Calculated properties

We ran HSE06@PBE on In8GeSiO16 in P-1 (at 4 GPa) and found that its calculated VBM–CBM gap is 2.8 eV. When GaAlAsSb in Pmm2, No. 25 (-1% strain applied along the [100] axis) is calculated with PBE (remark: doubtful: the gap is so narrow that the bands may be crossed or inverted), the calculated VBM–CBM gap is 0.1 eV. When TaSi3Ge4 in P-43m is calculated with GFN1-xTB (tight binding), the calculated VBM–CBM gap is 0.0 eV. We ran r²SCAN on NbMoO<sub>4</sub> in C2/m, No. 12 (biaxially strained by -1.2% in the (010) plane) and found that its calculated VBM–CBM gap is 0.0 eV. We ran r2SCAN+SOC on WO3 in P-421m (+1% uniaxial strain along [110]) and found that its calculated VBM–CBM gap is 1.7 eV. Measurements on unstrained WO3 (P21/c) find a band gap of 2.75 eV. When C54 RuAl<sub>2</sub> (+2% strain applied along the [100] axis) is calculated with GW (G0W0 from PBE), the calculated VBM–CBM gap is 0.9 eV. As measured, unstrained RuAl2 (Fddd) has a band gap of 0.3 eV (polycrystal, 95% dense, Arrhenius fit of resistivity above 500 K). We ran PBE+D3(BJ) on W<sub>3</sub>MoS<sub>2</sub>Se<sub>6</sub> in Pm, No. 6 (+1.5% strain applied along the [010] axis) and found that its calculated VBM–CBM gap is 0.8 eV. When Sr<sub>2</sub>Zr<sub>2</sub>Se<sub>3</sub>Te<sub>3</sub> in Amm2, No. 38 (same cell size and shape as Ba<sub>2</sub>Zr<sub>2</sub>Se<sub>3</sub>Te<sub>3</sub>) is calculated with PBEsol, the calculated VBM–CBM gap is 0.0 eV.